{"compound": "TaNb3N4", "space_group": "P3m1", "system": "at 9 GPa", "method": "LDA", "a-axis length [Å]": 2.913, "c [Å]": 11.09, "D_calc [g/cm3]": 10.50, "nearest-neighbor distance averaged over all atoms [Å]": 2.165, "shortest Nb–neighbor distance in the first coordination shell [Å]": 2.156, "longest Nb bond length in the first coordination shell [Å]": 2.226}
{"compound": "PdPt3Ni4Si8", "space_group": "Pm, monoclinic", "system": "under 10 GPa pressure", "method": "PET-OMat-S (machine-learned potential)", "volume [Å³ per atom]": 13.0}
{"compound": "β-InSe", "space_group": "P63/mmc", "method": "PET-OMAD-S+D3(BJ) (machine-learned potential)", "lowest optical-branch frequency at the BZ center (negative for an imaginary mode) [cm-1]": 14.31}
{"compound": "LaCuSTe", "space_group": "P21/c, monoclinic", "system": "ε_biax = -0.75% in the (010) plane", "method": "r2SCAN", "electron effective mass [m_e]": 0.38}
{"compound": "TiC2O6", "space_group": "C2, monoclinic", "method": "PBEsol", "remark": "doubtful", "electron effective mass [m_e]": 3.95}
{"compound": "HfTi4N5", "space_group": "I4/m", "method": "PBEsol", "formation energy [eV atom⁻¹]": -1.94}
{"compound": "AgGaS2", "space_group": "Ama2", "observed": "AgGaS2 (I-42d): volume = 21.15 Å³/atom (diffraction)", "method": "PET-OMat-S (machine-learned potential)", "volume [Å³ per atom]": 22.4}
{"compound": "HgAs2O6", "space_group": "P-31m, trigonal", "observed": "a = 4.85, c = 4.985 Å (293 K, diffraction)", "method": "PBEsol", "a-axis length [Å]": 4.907, "c [Å]": 5.009, "D_calc [g/cm3]": 7.097, "nearest-neighbor distance averaged over all atoms [Å]": 1.911, "shortest As–neighbor distance in the first coordination shell [Å]": 1.853, "longest As bond length in the first coordination shell [Å]": 1.853}
{"compound": "GaAl3O6", "space_group": "R3", "method": "PET-MAD-S 1.6 (machine-learned potential)", "volume [Å³ per atom]": 8.8}
{"compound": "Ni2AuSn", "space_group": "Cmcm, orthorhombic", "method": "PBEsol", "a-axis length [Å]": 6.066, "b lattice parameter [Å]": 8.781, "c [Å]": 4.280, "D_calc [g/cm3]": 12.62, "nearest-neighbor distance averaged over all atoms [Å]": 2.588, "shortest Ni–neighbor distance in the first coordination shell [Å]": 2.581}
{"compound": "SnSi5C6", "space_group": "P3m1, trigonal", "system": "ε_biax = -1.2% in the (10-10) plane", "method": "HSE03", "computed band gap [eV]": 1.19}
{"compound": "cubic perovskite KTaO3", "observed": "band gap = 3.5 eV (n-type)", "method": "HSE06@PBE", "computed band gap [eV]": 3.96}
{"compound": "BeZnSe2", "space_group": "I-42d, tetragonal", "method": "TASK", "computed lowest direct bandgap [eV]": 4.030}
{"compound": "scheelite SrWO4", "space_group": "I41/a, tetragonal", "system": "under 10 GPa pressure", "method": "PBEsol", "remark": "doubtful", "orientationally averaged effective hole mass (harmonic average) [m_e]": 2.218}
{"compound": "Mo5B6", "space_group": "Cmmm", "system": "+3% biaxial strain in the (010) plane", "method": "PET-OMat-S (machine-learned potential)", "energy difference ΔE with respect to the unstrained lattice [meV per atom]": 27.29, "average in-plane normal stress (+ tensile, − compressive) [GPa]": 14.02}
{"compound": "Nb2TiMoO8", "space_group": "Pmmm, orthorhombic", "method": "PET-OMat-S (machine-learned potential)", "remark": "doubtful: it relaxed to a cell whose proportions differ from the given one's by over 8%", "volume [Å³ per atom]": 12.0}
{"compound": "CaBe2As2", "space_group": "P-3m1, trigonal", "system": "uniaxial [0001] strain of +2%, laterally clamped", "method": "GW (G0W0 from PBEsol)", "computed band gap [eV]": 1.44}
{"compound": "rock-salt GeSe", "space_group": "Fm-3m, cubic", "observed": "GeSe (Pnma): volume = 22.91 Å³/atom (diffraction)", "method": "PBEsol", "volume [Å³ per atom]": 21.5}
{"compound": "Ti2CO2", "space_group": "I-4m2, tetragonal", "system": "under 2 GPa pressure", "method": "PBE", "relative volume change [%]": -9.091}
{"compound": "MoSiC2", "space_group": "P-4m2, tetragonal", "system": "ε_biax = +2% in the (001) plane", "method": "AM05", "volume [Å³ per atom]": 11.8}
{"compound": "CaZrRh2In10", "space_group": "Pmmm, orthorhombic", "method": "optB88-vdW", "electronic DOS in a window of about ±0.4 eV centered on the Fermi energy [states/eV per atom]": 0.429}
{"compound": "MoRu", "space_group": "P4/mmm", "system": "on the lattice of TaRu", "method": "PBE", "electronic DOS in a window of about ±0.2 eV centered on the Fermi energy [states/eV per atom]": 1.670, "Fermi velocity averaged over the Fermi surface [10⁵ m/s]": 3.839}
{"compound": "Co3Fe", "space_group": "C2/m, monoclinic", "method": "PBEsol", "D_calc [g/cm3]": 9.127, "nearest-neighbor distance averaged over all atoms [Å]": 2.441, "a-axis length [Å]": 8.170, "b lattice parameter [Å]": 2.467, "c [Å]": 4.264, "interaxial angle β in the conventional cell [degrees]": 100.0}
{"compound": "Mn2SeTe", "space_group": "Cm", "method": "PBEsol", "volume [Å³ per atom]": 25.4}